First-principles data

Formula  Symmetry  Theory  Remark  Bulk modulus [GPa]  experiment
Y$_{3}$Ag$_{2}$Al  #123  DFT (PBEsol)  -  73  -
CoNi$_{3}$S$_{4}$  #215  MACE-MPA-0 (machine-learned potential)  -  54  -
silicon(IV) sulfide (SiS$_{2}$)  #9  DFT (PBEsol)  -  26  -
Bi$_{2}$S$_{2}$Te  #12  rVV10  doubtful: it relaxed to a cell whose proportions differ from the given one's by over 8%  37  -
ScAu4In  Cmmm  PET-OMat-S (machine-learned potential)  -  110  -
Co4FeRu3  Im-3m  SevenNet-l3i5 (machine-learned potential)  doubtful: the cell is unstable against strain in DFT  268  -
YAuZnIn  #216  PET-OMAD-S (machine-learned potential)  -  84  -
TlCdInCl$_{6}$  #149  DFT (PBEsol)  -  20  -
C$_{4}$F$_{12}$P$_{2}$  #2  rVV10  -  12  -
NbCr$_{2}$C$_{2}$N  #38  PET-OMat-S (machine-learned potential)  -  328  -
RbMg$_{4}$PAs$_{2}$  #123  DFT (PBEsol)  -  29  -
Ge5Sb3  Pm-3m  DFT (PBEsol)  -  71  -
BaSrSb$_{2}$O$_{4}$Cl$_{2}$  #38  GAM  -  41  -
Ca$_{6}$AlPbO$_{2}$  #225  MACE-MPA-0 (machine-learned potential)  -  50  -
TiIrGe  F-43m  PET-OMAD-S (machine-learned potential)  -  164  -
LaZr$_{3}$  #123  PET-OMat-S (machine-learned potential)  -  58  -
Rb$_{2}$BaMgSb$_{2}$  #115  DFT (PBEsol)  -  18  -
Cu$_{6}$In$_{2}$N  #225  PET-OMat-S (machine-learned potential)  -  111  -
TaW$_{4}$Mo  #164  MACE-MPA-0 (machine-learned potential)  -  339  -
CaPdAu$_{4}$  #216  PET-OMAD-S (machine-learned potential)  -  125  -
RuPtP  #216  BLYP  -  185  -
CaAsH  #11  PBEsol+SOC  -  42  -
δ-tungsten mononitride  -  PET-OMAD-S (machine-learned potential)  -  360  bulk modulus = 383 GPa
TiW$_{2}$Pt  #40  DFT (PBEsol)  -  266  -